Calculated properties

1. Ac2Ba2BrIO4 [Amm2, #38]: optB86b-vdW calculated energy gap 3.07 eV
2. Al3Co2 [I4/mmm, #139]: r2SCAN calculated energy gap 0.00 eV
3. AgBaCuSi [R3m, #160]: PBEsol calculated energy gap 0.00 eV
4. Cu5NiSn2 [Amm2, #38]: OFR2 calculated energy gap 0.00 eV
5. Cs2PRb [Fm-3m, #225]: DD-r2SCANH calculated energy gap 1.51 eV
6. Ca3O7Ti2 [I4/mmm, #139], on the lattice of Sr3Ti2O7: RS-DDH calculated energy gap 3.74 eV [experimental value: unstrained Ca3O7Ti2 (Cmc21): band gap 3.94 eV (single crystal, 300 K, optical absorption)]
7. Cd2K2Li2SSe3 [C2, #5], on the lattice of Rb2Li2Cd2Se3S: HSE06 calculated energy gap 2.44 eV
8. CrGa [Cmcm, #63]: HSE12s (remark: doubtful: it relaxed to a cell whose proportions differ from the given one's by over 8%) calculated energy gap 0.00 eV
9. Au2Cs2Se4Th [C2/m, #12]: HSE06 calculated energy gap 2.13 eV
10. YAgGe2S4 [P2/m]: HSE06 calculated energy gap 1.13 eV
11. HfRuIrAl [F-43m], +1% uniaxial strain along [111]: r2SCAN (remark: doubtful: the gap is so narrow that the bands may be crossed or inverted) calculated energy gap 0.11 eV
12. CuHfP [P-6m2, #187]: PBEsol calculated energy gap 0.00 eV
13. AlLaO3 [R-3, #148]: HSE06 calculated energy gap 5.74 eV [experimental value: AlLaO3 (perovskite, R-3c): band gap 5.6 eV]
14. In2SSe5Y2 [Cm, #8], -1.5% uniaxial strain along [001]: LDA calculated energy gap 0.43 eV
15. CN2Nb2W [Amm2, #38]: HSE06 calculated energy gap 0.00 eV
16. AlO6WY [P312, #149]: HISS calculated energy gap 5.31 eV
17. wurtzite AlSb [P63mc, #186], +0.75% biaxial strain in the (0001) plane: DD-r2SCANH calculated energy gap 1.61 eV [experimental value: unstrained AlSb (sphalerite, F-43m): band gap 1.58 eV (300 K, indirect)]
18. Al2B4Hf3 [R32, #155], +0.8% uniaxial strain along [1-100]: r2SCAN calculated energy gap 0.00 eV
19. SSe5Sn3 [R3, #146], +3.6% shear strain between [1-100] and [11-20]: evGW0@r2SCAN calculated energy gap 1.38 eV [experimental value: unstrained SSe5Sn3 (alloy, P-3m1): optical gap 1.41 eV (300 K, piezoreflectance)]
20. C2SiTi [P-4m2, #115], +2% uniaxial strain along [001]: PBEsol (remark: doubtful: the gap is so narrow that the bands may be crossed or inverted) calculated energy gap 0.10 eV
21. Co3MnSe4 [P-43m, #215]: HSE06 calculated energy gap 1.20 eV
22. Mg3AsBr3 [Pm]: HSE06 calculated energy gap 2.42 eV
23. K2NaInF6 [Fm-3m]: LMBJ calculated energy gap 8.57 eV
24. CdZn3Se3Te [P3m1], +1.5% uniaxial strain along [11-20], other dimensions held: HSE06 calculated energy gap 0.69 eV